W2SiGe (Pmmm, no. 47) was studied in vdW-DF-cx (remark: doubtful: it includes the strain energy of another functional's geometry), where its formation energy per atom equals 0.32 eV/atom.

TaVO5 (P-1, no. 2) was studied in r2SCAN, where its frequency of the highest optical mode at Γ in the computed cell equals 958.1 cm^-1 and its energy of mixing ΔE_mix (reference states: Ta2O5 and V2O5, both in space group C2/c) equals 22.38 meV atom⁻¹.

SrPb2Bi (P4/mmm, no. 123) was studied in PET-MAD-S 1.6 (machine-learned potential), where its Voigt–Reuss–Hill shear modulus equals 14.02 GPa, its Young's modulus (Voigt–Reuss–Hill average) equals 37.56 GPa, its elastic stiffness constant C11 equals 52.64 GPa, its elastic stiffness constant C12 equals 32.46 GPa, its elastic stiffness constant C13 equals 32.38 GPa and its elastic stiffness constant C33 equals 51.17 GPa.

AuAl (Pm-3m, no. 221) was studied in LDA (remark: without LO-TO splitting), where its ω_max(Γ) equals 161 cm^-1.

B4N2AsP (Pm, no. 6) was studied in HSE06, where its V/N equals 9.0 Å³ per atom.

Within WC, PtFe2Pd (P4/mmm) is found to have a density of electronic states g(E) within roughly 0.4 eV on either side of the Fermi level of 0.784 states/eV per atom, a spin polarization around the Fermi energy of -49.56 % and a highest spin moment of any atom of 2.885 μB.

Zn4SSeTe2 (Cm, no. 8) (-1.5% strain applied along the [010] axis) was studied in HSE06, where its V/N equals 25.0 Å³ per atom.

SrPbTi2SnO8 (Cm, no. 8) was studied in MACE-MPA-0 (machine-learned potential), where its lowest Γ-point phonon frequency excluding acoustic modes (imaginary reported as negative) equals 20.98 cm^-1.

Within SCAN, BiSeO (I4/mmm, no. 139) is found to have a reciprocal of the direction-averaged inverse hole effective mass of 0.609 m0.

Within vdW-DF2, NaSrZnBi (F-43m) is found to have a V/N of 32.6 Å³ per atom.

chalcopyrite NaPN2 (I-42d) was studied in HSE06@PBE, where its calculated direct band gap equals 6.317 eV.

Within MVS, wurtzite ZnTe (P63mc) (at 2 GPa) is found to have a calculated energy band gap of 2.92 eV. Experimentally, ZnTe (P63mc) has a band gap of 2.3 eV (nanostructure, micro-photoluminescence of single nanowires at room temperature).

Within r2SCAN, Ba3SiSeS3O (R3m) is found to have an average electronic part of the relative permittivity of 4.290, a long-wavelength index of refraction (isotropic average) of 2.071 and a n_e − n_o of -0.155.

Within r2SCAN, PZT 50/50 (Cm, no. 8) (biaxially strained by -4.5% in the (010) plane, cell otherwise fixed) is found to have a calculated direct band gap of 2.741 eV.

SrEuCu2As2 (P-3m1, no. 164) was studied in HSE06, where its formation energy per atom equals -0.96 eV/atom.

chromium silicon telluride (R-3, no. 148) (+0.8% strain applied along the [1-100] axis) was studied in r2SCAN+rVV10, where its highest spin moment of any atom equals 3.318 μB. Experimentally, unstrained CrSiTe3 (rhombohedral van der Waals layered, R-3) has an ordered moment of 2.8 μB (single crystal, for Cr, 2 K, isothermal magnetization).

Within rVV10, HfSe3 (P21/m) (remark: doubtful: the gap is so narrow that the bands may be crossed or inverted) is found to have a calculated energy band gap of 0.10 eV. In the lab, it shows a band gap of 1.02 eV.

B5PAsSb3 (Imm2, no. 44) (pressure: 1 GPa) was studied in HSE06, where its a-axis lattice constant equals 3.520 angstrom, its unit-cell edge length b equals 3.522 angstrom, its lattice parameter c equals 25.01 angstrom, its D_calc equals 5.625 g/cc, its average nearest-neighbor distance ⟨d_NN⟩ equals 2.141 angstrom and its mean B-site bond distance (CN = 4) equals 2.162 angstrom.

LaLuCu2O2Se2 (P4mm, no. 99) was studied in DSH+SOC, where its calculated energy band gap equals 2.51 eV.

gallium antimonide ((110)-plane biaxial strain: +1.5%) was studied in PBEsol (remark: without LO-TO splitting), where its ω_max(Γ) equals 216 cm^-1. As measured, GaSb (F-43m) has a highest zone-centre phonon of 226 cm⁻¹ (by Raman scattering, on a bulk sample).

Ba3Sc2Cu2O5Se2 (I4/mmm, no. 139) was studied in HSE06, where its D_calc equals 5.926 g/cc, its average nearest-neighbor distance ⟨d_NN⟩ equals 2.342 angstrom, its a-axis lattice constant equals 4.172 angstrom, its lattice parameter c equals 27.91 angstrom and its mean Se-site bond distance (CN = 4) equals 2.533 angstrom. Measurements on Ba3Sc2Cu2O5Se2 (I4/mmm) find a = 4.181, c = 27.713 Å (layered 32522 type, powder XRD).

Hg4ZnSe4Te (Imm2) was studied in MACE-MPA-0 (machine-learned potential) (remark: without LO-TO splitting), where its ω_max(Γ) equals 177 cm^-1.

Within r2SCAN, La3FeIn (P4mm, no. 99) is found to have a V/N of 29.2 Å³ per atom.

beta-strontium cyanamide (R-3m, no. 166) was studied in r2SCAN, where its formation energy per atom equals -1.04 eV/atom. When SrCN2 (phase not stated) is measured, the formation enthalpy is -72.5 kcal/mol (298 K).

Hf2Ge (I4/mcm, no. 140) (+0.5% strain applied along the [110] axis) was studied in r2SCAN (remark: without LO-TO splitting), where its ω_max(Γ) equals 250 cm^-1.

Ga2AlP2As (P3m1, no. 156) was studied in DSH, where its calculated direct band gap equals 2.542 eV.

LiNa3I4 (I-42m) was studied in MS-B86bl, where its electron effective mass m* equals 0.38 m0.

Cd2ZnTe3 (P3m1, no. 156) ((0001)-plane biaxial strain: -0.5%) was studied in Stillinger-Weber (force field), where its ΔE vs. the undeformed cell equals 0.475 meV atom⁻¹ and its average in-plane stress (σ_xx + σ_yy)/2 (tensile > 0) equals -0.463 GPa.

Within HSE06, GdAsO4 (I41/amd) (+1.12% shear strain between [110] and [001]) is found to have a calculated energy band gap of 6.07 eV.

Within MACE-MPA-0 (machine-learned potential), Ba2WO5 (C2/c, no. 15) is found to have a Debye temperature (elastic) of 310.0 K.

Within B3LYP, CsK2Cu3As2 (R-3m, no. 166) (pressure: 2 GPa) is found to have a calculated energy band gap of 2.56 eV.

Cs2AsOF5 (I4mm, no. 107) was studied in r2SCAN+D3(BJ)-ATM, where its lowest Γ-point phonon frequency excluding acoustic modes (imaginary reported as negative) equals 62.56 cm^-1, its average electronic part of the relative permittivity equals 2.123, its long-wavelength index of refraction (isotropic average) equals 1.457 and its n_e − n_o equals 0.006.